## ZnFeS2 (space group P3m1, trigonal)
r²SCAN results
volume: 19.5 Å³/atom

## ZrNb2B2 (space group P4/mbm)
r²SCAN results
volume: 13.3 Å³/atom

## ScNiAs (space group P-62m, hexagonal)
PBE results
volume: 15.4 Å³/atom

## CsRbCrO4 (space group C2/m, monoclinic)
r²SCAN results
volume: 20.0 Å³/atom

## SrPtH2 (space group R-3m, rhombohedral)
HSE06 results
volume: 17.0 Å³/atom

## Sc4CuSb4 (space group P-43m, cubic)
r²SCAN results
volume: 23.8 Å³/atom

## Ti3AlO (space group Pm-3m)
r²SCAN results
volume: 13.8 Å³/atom

## Fr2PdBr4 (space group I4/mmm, tetragonal)
r²SCAN results
volume: 45.5 Å³/atom

## CsTl2VS4 (space group I-42m, tetragonal)
PBE results
volume: 31.3 Å³/atom

## As2Te3 (space group P-3m1)
r2SCAN+D4 results
volume: 28.7 Å³/atom
observed: As2Te3 (C2/m): volume = 28.35 Å³/atom (300 K, diffraction)

## NaPrTc2O6 (space group Pmn2_1, orthorhombic)
r²SCAN results
volume: 11.8 Å³/atom

## ZrBe2P2 (space group P6_3/mmc, hexagonal)
r²SCAN results
volume: 14.1 Å³/atom

## MnIr3 (space group Pm-3m)
PBE results
volume: 13.9 Å³/atom

## NaMnCrTe2 (space group P-4m2, tetragonal)
r²SCAN results
volume: 30.0 Å³/atom

## CuBeP (space group P4/nmm, tetragonal)
HSEsol results
volume: 12.3 Å³/atom

## BeB2C2 (space group Imm2)
HSE06 results
volume: 7.8 Å³/atom